Simulation summary

GGA-PBEsol gives a neutral Al-site vacancy in AlGaO3 (R32, #155) (40-atom simulation cell) an average outward displacement of the defect's nearest neighbors of 0.173 Å and a largest displacement of a host atom of 0.216 Å. PBE+D3(BJ) predicts that a 2D sheet of TiSnSe4 (P2/m, #10) (2L) has a cleavage energy of 0.43 J/m2. r²SCAN+D3(BJ)-ATM predicts that potassium fluoride (110) (Fm-3m, #225) (15.0 Å thick film) has a CBM depth below vacuum of 0.41 eV. GGA-PBEsol predicts that SnAu2Ag4In5 (Cm) has an enthalpy of formation of -0.04 eV/atom. r2SCAN meta-GGA predicts that S on the N site in silver nitrite (Imm2, #44) (1/8 substitution) has a total magnetization of the cell of 1 μ_B and a highest spin magnetic moment among all atomic sites of 0.136 μ_B. optB88-vdW gives Sb on the Si site (10-fold site) in pentatantalum trisilicide (Fmmm, #69) (1/12 substitution) a D(E) averaged from about 0.4 eV below to about 0.4 eV above EF of 0.386 states/eV per atom. DFT-LDA gives the (100) surface of monoclinic InGaO3 (C2/m) (12.7 Å film) a CBM depth below vacuum of 5.28 eV. r²SCAN+rVV10 gives AgBP2S6 (C2) a calculated minimum direct band gap of 1.313 eV. RPBE predicts that the (100) surface of InGa2As3 (Imm2) (8.1 Å film) has a CBM depth below vacuum of 3.75 eV. PBEsol+D3(BJ) predicts that Au3In2Bi (C2/m) has a D(E) averaged from about 0.2 eV below to about 0.2 eV above EF of 0.396 states/eV per atom. r2SCAN meta-GGA predicts that SnMoO5 (Pmc21, #26) has a crystal density of 4.382 g/cm^3, an average nearest-neighbor distance of 1.834 Å, a lattice parameter a of 3.406 Å, a lattice parameter c of 5.455 Å and an average distance from Mo to its 4 nearest neighbors of 1.792 Å. GGA-PBE predicts that Ti3WCN (Imm2) has a lattice parameter a of 4.144 Å, a unit-cell edge length b of 4.284 Å, a lattice parameter c of 8.707 Å, a crystal density of 7.593 g/cm^3, an average nearest-neighbor distance of 2.052 Å and a smallest interatomic separation of 2.015 Å. WC predicts that ordered Ga0.5In0.5Sb (P3m1, #156) has a D(E) averaged from about 0.4 eV below to about 0.4 eV above EF of 0.057 states/eV per atom. GGA-PBEsol predicts that tungsten phosphide (11-20) (P-6m2, #187) (11.3 Å thick film) has an average nearest-neighbor distance of 2.424 Å, a film thickness t from the outermost nuclear positions of 10.04 Å and a smallest interatomic separation of 2.364 Å. TPSS gives ordered In0.6Ga0.2Al0.2As (11-20) (R3m, #160) (8.4 Å thick film) a CBM depth below vacuum of 3.87 eV. GGA-PBE predicts that a sheet of TiSnTeSSe2 has an enthalpy of formation of -0.62 eV/atom. GFN1-xTB (tight binding) gives Si4Ge3C (P-43m, #215) a D(E) averaged from about 0.4 eV below to about 0.4 eV above EF of 0.169 states/eV per atom and a mixing energy relative to SiC and SiGe in the F-43m structure of 138.4 meV/atom. r2SCAN meta-GGA gives Sb on the Sn site (site 2 of 2) in NbSn2 (Fddd, #70) (with 4.17% antimony) a D(E) averaged from about 0.4 eV below to about 0.4 eV above EF of 0.483 states/eV per atom. Experiment gives bulk Pt0.5Ni0.5 (alloy, disordered fcc, Fm-3m) a band gap of 0 eV (a metal, no gap). GGA-PBEsol gives NiPt (100) (C2/m, #12) (13.1 Å thick film) a calculated energy band gap of 0.00 eV. SevenNet-l3i5+D3(BJ) (machine-learned potential) predicts that BaSrTiSnO6 (I-4, #82) has a compression modulus of 158 GPa. GGA-PBEsol gives a neutral Ti-site vacancy in Ba3TaTi2O9 (Cmmm, #65) (30-atom simulation cell) an average outward displacement of the defect's nearest neighbors of 0.177 Å and a largest displacement of a host atom of 0.220 Å. r2SCAN meta-GGA predicts that Al6PN2As3 (P31m) has a crystal density of 3.526 g/cm^3, an average nearest-neighbor distance of 2.122 Å, a lattice parameter a of 6.338 Å, a lattice parameter c of 6.033 Å, an average distance from P to its 4 nearest neighbors of 2.455 Å and an average distance from N to its 4 nearest neighbors of 2.009 Å. GGA-PBEsol predicts that Cl substituting for F in KBe2BO3F2 (R32) (1 in 8) has a lattice parameter a of 4.433 Å, a lattice parameter c of 19.74 Å, a mean separation between the doped site and its nearest neighbour (NN) of 2.037 Å and a ΔV_atom/V_atom of 5.027 %. GGA-PBE gives La on the Ba site in rock salt barium oxide (Fm-3m, #225) (1/16 substitution) (remark: doubtful: the moment doesn't fit the electron count, so bands are partly filled on this k-mesh) a total magnetization of the cell of 0.776 μ_B and a highest spin magnetic moment among all atomic sites of 0.016 μ_B. r2SCAN meta-GGA predicts that TiAl3O6 (R3) (remark: doubtful: it includes the strain energy of another functional's geometry) has an enthalpy of formation of -3.24 eV/atom. HSE06 hybrid DFT predicts that a sheet of WSSe (remark: doubtful) has a CBM depth below vacuum of 3.07 eV. r2SCAN meta-GGA predicts that Ti2WSi2Ge4 (C2) has a cell volume per atom of 14.9 Å^3/atom. GGA-PBEsol predicts that TiNbCo4 (F-43m, #216) has a D(E) averaged from about 0.4 eV below to about 0.4 eV above EF of 1.445 states/eV per atom, an electron spin polarization in an energy window around EF of -5.89 % and a highest spin magnetic moment among all atomic sites of 0.254 μ_B. r2SCAN meta-GGA gives ScCoSi (010) (Pnma, #62) (7.9 Å thick film) (remark: doubtful: it includes the strain energy of another functional's geometry) a specific surface energy of 2.28 J/m2. Experiment gives BN (P-6m2) an optical gap of 6.04 eV (deep-UV cryogenic micro-photoluminescence of the exciton). HSE06@PBE gives boron nitride (P-6m2, #187) a calculated energy band gap of 5.63 eV. HSE06@PBE gives the (010) surface of BaSeO3 (P21/m) (11.3 Å film) a calculated energy band gap of 4.92 eV. GGA-PBEsol predicts that ordered Sc0.5Al0.5N (11-20) (P3m1, #156) (8.3 Å thick film) has an average nearest-neighbor distance of 1.902 Å, a film thickness t from the outermost nuclear positions of 6.898 Å and a smallest interatomic separation of 1.811 Å.